Computed values

PET-OMat-S (machine-learned potential) predicts that Ge2NiRuSr (I-4m2) (+1.6% biaxial strain parallel to (100)) has an energy relative to the unstrained cell of 3.781 meV/atom and a mean in-plane stress, positive in tension of 1.929 GPa.
SevenNet-0 (machine-learned potential) predicts that Al4As8B3Ga (Cm) (remark: without LO-TO splitting) has a highest zone-center phonon frequency of 543 cm⁻¹.
r2SCAN+D3(BJ) predicts that C40H24S2 (P-1) (at a pressure of 3 GPa) (remark: doubtful: the cell isn't fully relaxed) has a mean electron effective mass of 0.50 electron masses.
DFT-LDA predicts that C3Nb2V2 (C2/m) has a density of states within about 0.2 eV of the Fermi level of 0.526 states/eV per atom.
rigid-ion Morse (force field) gives BaCoO2 (Cmme) (+0.75% biaxial strain in the (010) plane) an energy relative to the unstrained cell of 1.103 meV/atom and a mean in-plane stress, positive in tension of 1.529 GPa.
PET-OMAD-S (machine-learned potential) gives Au2InS2Se (Cc) a shear modulus (Hill average) of 14.24 GPa, a Young's modulus (Hill average) of 37.38 GPa, a Poisson's ratio (Hill average) of 0.313, a longitudinal speed of sound in a polycrystal of 2.550 km/s, a transverse speed of sound in a polycrystal of 1.330 km/s and an elastic Debye temperature of 157.1 K.
DFT (PBEsol) predicts that CsO4RbRe (I-4) has a net magnetic moment of 0.14 μB per atom.
r2SCAN meta-GGA gives TiPdAl (P63/mmc) a volume of 15.2 Å³ per atom.
HSEsol predicts that a sheet of TiOCl has a theoretical band gap of 0.00 eV.
AM05 predicts that YTaPb (P4/nmm) has a volume of 23.7 Å³ per atom.
HSE06 hybrid DFT predicts that CGa2Mn2Y2 (C2/m) has a net magnetic moment of 1.03 μB per atom.
Experiment gives TiSi2 (Fddd) a volume of 14.14 Å³/atom (diffraction). MS-B86bl gives C54 titanium disilicide a volume of 14.1 Å³ per atom.
TASK gives O3-NaO2Sc (strained +4.5% in shear between [0001] and [1-100]) a theoretical smallest direct gap of 5.940 eV.
HSE06 hybrid DFT gives K3AuS2 (R32) a theoretical smallest direct gap of 2.616 eV and a hole mass (harmonic mean over directions) of 2.238 m_e.
In the lab, unstrained C18H14N2S4 (P21/c) shows a volume of 11.28 Å³/atom (295 K, diffraction). r2SCAN+D4 gives C18H14N2S4 (P21/c) (+0.5% biaxial strain parallel to (100)) a volume of 11.1 Å³ per atom.
DFT (PBEsol) gives Co3Se2 (Cmcm) a volume of 12.7 Å³ per atom.
PET-MAD-S 1.6 (machine-learned potential) gives As5Bi2Ga6In (Imm2) (+0.75% biaxial strain parallel to (001)) an energy relative to the unstrained cell of 0.777 meV/atom and a mean in-plane stress, positive in tension of 0.635 GPa.
TASK predicts that MgMnSe2 (P-4m2) (+2% biaxial strain parallel to (001)) has a net magnetic moment of 1.25 μB per atom.
DFT (PBEsol) gives In2Al4As5Sb (P3m1) a formation energy of -0.28 eV per atom.
PBEsol+SOC predicts that Co3Fe5 (I4/mmm) has a density of states within about 0.2 eV of the Fermi level of 0.458 states/eV per atom, a largest spin moment on one atom of 2.687 μB and a largest orbital moment on one atom, in size of 0.079 μB.
vdW-DF2 gives BaCu2F2S2Sr (P4mm) (remark: without LO-TO splitting) a highest zone-center phonon frequency of 292 cm⁻¹.
HSE06+D3 gives C6H10O6 (C2) (at a pressure of 6 GPa) a theoretical smallest direct gap of 5.770 eV and a hole mass (harmonic mean over directions) of 1.798 m_e.
DFT (PBEsol) predicts that Sr2WAgO6 (C2/m) (+2.4% uniaxial strain along [001]) has a volume of 13.6 Å³ per atom.
rev-vdW-DF2 predicts that SnO (tin(II) oxide) (Pmn21) (strained +3.6% in shear between [001] and [010]) (remark: doubtful: the differences between the cells may be largely numerical noise or rounding) has a mean electron effective mass of 0.34 electron masses.